Computed values

EAM (force field) run on Ti2CuAl [P4/mmm] finished: volume = 16.0 Å³/atom
PET-OMat-S (machine-learned potential) run on YC6 [Pm-3m] finished: volume = 9.4 Å³/atom
PET-OMAD-S (machine-learned potential) run on D022 Al3V finished: volume = 14.4 Å³/atom
PET-OMAD-S (machine-learned potential) run on Rb3As [P63/mmc] finished: volume = 41.8 Å³/atom
r²SCAN run on AgIn [P-6m2] finished: volume = 20.6 Å³/atom
PW91 run on zinc-blende CdSe [F-43m], under uniaxial strain of -1.6% in the [001] direction finished: volume = 29.7 Å³/atom; vs lab value: unstrained CdSe (P63mc): volume 28.05 Å³/atom (diffraction)
PET-MAD-S 1.6 (machine-learned potential) run on TiTa3C4 [Pm-3m] finished: volume = 10.9 Å³/atom
MACE-MPA-0 (machine-learned potential) run on Zr3HfN4 [I4/mmm] finished: volume = 12.1 Å³/atom